GLLB-SC gives SnO (Cmce) a m<sub>e</sub>* of 0.34 m_e.
PBEsol predicts that CoLa<sub>2</sub>PbSrTe<sub>2</sub>O<sub>12</sub> (R3) (using the BaSrLa<sub>2</sub>CoTe<sub>2</sub>O<sub>12</sub> cell parameters) (remark: doubtful: the gap is so narrow that the bands may be inverted) has a m<sub>e</sub>* of 6.84 m_e.
vdW-DF2 predicts that Sn<sub>3</sub>SiO<sub>8</sub> (C222) has a m<sub>e</sub>* of 0.19 m_e.
rVV10 predicts that C<sub>4</sub>H<sub>12</sub>Ge (Pnma) has a m<sub>e</sub>* of 0.53 m_e.
PBEsol gives Sr<sub>6</sub>AsP<sub>2</sub>At<sub>3</sub> (C2/m) (uniaxial [100] strain of -2%) (remark: doubtful) a m<sub>e</sub>* of 0.41 m_e.
r²SCAN predicts that K<sub>4</sub>Au<sub>2</sub>PBi (Amm2) (uniaxial [100] strain of +2%) has a m<sub>e</sub>* of 0.42 m_e.
vdW-DF-C09 predicts that CaRb<sub>2</sub>Se<sub>2</sub>O<sub>8</sub> (R-3m) (ε<sub>biax</sub> = -2.25% in the (0001) plane, all other strains zero) has a m<sub>e</sub>* of 0.48 m_e.
r2SCAN+D3(BJ) gives C4Br6 (C2/m) (remark: doubtful) a m<sub>e</sub>* of 1.79 m_e.
PBEsol predicts that Al<sub>2</sub>ScBN<sub>4</sub> (R3m) (remark: doubtful) has a m<sub>e</sub>* of 2.65 m_e.
PBEsol predicts that NbVO5 (Cc) (+1% uniaxial strain along [010]) (remark: doubtful) has a m<sub>e</sub>* of 1.70 m_e.
r2SCAN+D3(BJ) gives Hf3ZrS8 (R-3m) (+3.6% uniaxial strain along [1-100], other dimensions held) a m<sub>e</sub>* of 0.51 m_e.
PBEsol predicts that LuSF (R-3m) has a m<sub>e</sub>* of 0.52 m_e.
LDA gives tetragonal ordered Tl2Cd0.5Hg0.5SiSe4 (P-42m) (constrained to the Tl4CdHgSi2Te8 lattice) a m<sub>e</sub>* of 0.42 m_e.
r²SCAN gives Sc2O3 (Pbca) (+3.6% biaxial strain in the (100) plane, other dimensions held) a m<sub>e</sub>* of 2.82 m_e.
r²SCAN predicts that AgScS<sub>2</sub> (P3m1) has a m<sub>e</sub>* of 0.93 m_e.
HSE06+D3 predicts that C<sub>28</sub>H<sub>10</sub>F<sub>8</sub>S<sub>4</sub> (P2<sub>1</sub>/c) has a m<sub>e</sub>* of 3.90 m_e.
PBEsol predicts that indium gallium aluminum selenide (In2GaAlSe4) (I-4) has a m<sub>e</sub>* of 0.30 m_e.
HSE06 gives Cd<sub>2</sub>SeS (Pmc2<sub>1</sub>) a m<sub>e</sub>* of 0.14 m_e.
PBEsol gives NaYGe<sub>2</sub>S<sub>4</sub> (P2/m) a m<sub>e</sub>* of 0.55 m_e.
r²SCAN gives Pb<sub>3</sub>O<sub>2</sub>Br<sub>2</sub> (C2/m) (remark: doubtful) a m<sub>e</sub>* of 0.41 m_e.
PBEsol predicts that FeGa<sub>2</sub>BiO<sub>6</sub> (R3) (remark: not the ground state; doubtful) has a m<sub>e</sub>* of 3.02 m_e.
PBEsol+D3(BJ) gives rhombohedral CdUO<sub>4</sub> a m<sub>e</sub>* of 3.61 m_e.
HSE06 predicts that Li<sub>3</sub>PSe<sub>4</sub> (Pmn2<sub>1</sub>) ((010)-plane biaxial strain: -2.4%) (remark: doubtful) has a m<sub>e</sub>* of 0.62 m_e.
SCAN+rVV10 predicts that C4H12F4O2Se2Sn2 (P-1) (remark: doubtful) has a m<sub>e</sub>* of 2.01 m_e.
rVV10 predicts that ScCuBrI<sub>3</sub> (P1) (remark: doubtful) has a m<sub>e</sub>* of 2.73 m_e.
AM05 predicts that InTaO4 (Cmcm) has a m<sub>e</sub>* of 0.62 m_e.
MS-PBEl gives CoLi<sub>5</sub>SeO<sub>2</sub> (P4/mmm) a m<sub>e</sub>* of 0.45 m_e.
As measured, InGaP2 (alloy, F-43m) has an electron mass of 0.092 m_e (film, optically detected cyclotron resonance). r²SCAN gives InGaP2 (P3m1) (-3% biaxial strain in the (0001) plane) a m<sub>e</sub>* of 0.13 m_e.
LDA predicts that B2 SrS (at 3 gigapascals) has a m<sub>e</sub>* of 0.32 m_e.
LDA predicts that SnPb3O6 (R3) has a m<sub>e</sub>* of 0.78 m_e.
PBEsol predicts that Na2AgF3 (P-3m1) has a m<sub>e</sub>* of 0.69 m_e.
LAK gives BaHSeI (P6<sub>3</sub>mc) a m<sub>e</sub>* of 0.71 m_e.